DFT results

In experiments on InAs (F-43m), the surface energy is 0.43 J/m² (single crystal, (110) face, indentation).
Task: estimate the PET-MAD-S 1.6 (machine-learned potential) result for the (10-10) surface of wurtzite InAs (P63mc) (7.5 Å film).
Answer: surface energy 0.49 J/m2

Q: What does DFT (LDA) give for a (010)-oriented surface of Ta2NbC3 (tantalum niobium carbide) (Immm) (9.0 Å thin film) (remark: doubtful: the k-mesh, or the interpolation on it, may be too coarse)?
A: The density of states within about 0.2 eV of the Fermi level is 0.292 states/eV per atom.

Task: estimate the r²SCAN+D3(BJ)-ATM result for a 2D sheet of NbSe2 (niobium selenide) (P63/mmc) (N = 3 layers).
Answer: cleavage energy 0.34 J/m2

Q: What does PBE+D3(BJ) give for a 2D sheet of NbSSe (P-3m1) (N = 2 layers)?
A: The work function is 5.60 eV.

Task: estimate the DFT (PBE) result for an ordered TiSi0.5Ge0.5(010) slab (C2/m) (3.6 Å thin film).
Answer: work function 4.09 eV

As measured, bulk ZrO2 (P21/c) has a band gap of 5.5 eV.
Task: estimate the DFT (PBEsol) result for a (010)-oriented surface of baddeleyite (ZrO2) (10.4 Å thin film).
Answer: computed band gap 2.09 eV

Task: estimate the DFT (PBEsol) result for a neutral missing N atom (VN) (site 3 of 4) in ordered In0.25Al0.75N (Cm) (32-atom supercell) (remark: doubtful: the moment doesn't fit the electron count, so bands are partly filled on this k-mesh).
Answer: net spin moment of the cell 0.526 μB and largest spin moment on one atom 0.047 μB

Q: What does DFT (PBEsol) give for Ni3Al4 (C2/m)?
A: The volume is 14.0 Å³/atom.

Task: estimate the optB88-vdW result for Ga5SbP3As (P1).
Answer: hole mass (harmonic mean over directions) 0.097 m_e

Q: What does DFT (PBEsol) give for an intermetallic MoTi(110) slab (Pm-3m) (11.1 Å thin film)?
A: The mean distance to the nearest neighbour is 2.650 Å, the distance between the film's outermost nuclei is 8.700 Å and the shortest distance between two atoms is 2.630 Å.

Task: estimate the DFT (PBEsol) result for ordered PtGe0.5Si0.5 (Pmn21).
Answer: lattice constant a 3.626 Å, lattice constant b 5.708 Å, lattice constant c 6.003 Å, density 13.12 g/cm³, mean distance to the nearest neighbour 2.458 Å and mean distance from Pt to its 10 nearest neighbours 2.703 Å

Q: What does PET-OMAD-S (machine-learned potential) give for Ga at the Sn position (GaSn) in ordered Si0.5Ge0.25Sn0.25 (R3m) (1/7 substitution)?
A: The substitution energy is -0.31 eV.

Q: What does GLLB-SC give for Zn3S2Te (R3)?
A: The mean electron effective mass is 0.19 m_e.

Q: What does PBE+D3(BJ) give for a (10-10)-oriented surface of Ga3AlIn2N6 (gallium aluminum indium nitride) (P31m) (4.9 Å thin film) (remark: doubtful: it includes the strain energy of another functional's geometry)?
A: The surface energy is 1.86 J/m2.

Q: What does DFT (r2SCAN) give for a C54 TiGe2(001) slab (10.9 Å thin film)?
A: The surface energy is 1.65 J/m2.

Task: estimate the Stillinger-Weber (force field) result for ordered Cd0.5Zn0.375Hg0.125Se (Cm).
Answer: volume 25.8 Å³/atom

Task: estimate the HSE06+D3(BJ) result for Cs5AgSeS2 (Cm).
Answer: computed band gap 1.65 eV

Q: What does DFT (PBE) give for an ordered Ba1.5Sr0.5Bi(100) slab (Immm) (10.6 Å thin film)?
A: The mean distance to the nearest neighbour is 3.560 Å, the distance between the film's outermost nuclei is 9.833 Å and the shortest distance between two atoms is 3.363 Å.

Task: estimate the DFT (r2SCAN) result for CuAu-ordered Ga2SbAs (P-4m2).
Answer: shear modulus (Hill average) 42.76 GPa, Young's modulus (Hill average) 105.1 GPa, Poisson's ratio (Hill average) 0.229, longitudinal speed of sound in a polycrystal 4.733 km/s, transverse speed of sound in a polycrystal 2.807 km/s and elastic Debye temperature 313.6 K

Task: estimate the DFT (r2SCAN) result for ordered Mg0.25Zn0.125Cd0.625O (Pm).
Answer: mean electron effective mass 0.17 m_e

Q: What does DFT (PBEsol) give for a TiSiC2(11-20) slab (P3m1) (4.9 Å thin film)?
A: The electron affinity is 3.87 eV.

Measurements on SnO (P4/nmm) find a = 3.802, c = 4.836 Å (litharge type (B10), 299 K) and a density of 6.45 g/cm³ (given as specific gravity).
Task: estimate the r²SCAN+rVV10 result for romarchite (SnO).
Answer: lattice constant a 3.800 Å, lattice constant c 4.753 Å, density 6.521 g/cm³, mean distance to the nearest neighbour 2.221 Å and mean spacing of the layers 4.753 Å

Q: What does DFT (LDA) give for a neutral missing Ga atom (VGa) (site 1 of 2) in ordered Ga0.75Al0.25Sb (Pmm2) (32-atom supercell, elemental reference states) (remark: doubtful)?
A: The formation energy is 2.23 eV.

Q: What does DFT (PBEsol) give for Sr substituting for Ba in Ba2ZrSnO6 (P4/mmm) (1 in 6)?
A: The lattice constant a is 4.157 Å, the lattice constant c is 8.242 Å, the mean distance from the doped site to its 12 nearest neighbours is 2.907 Å and the change in volume per atom is -0.633 %.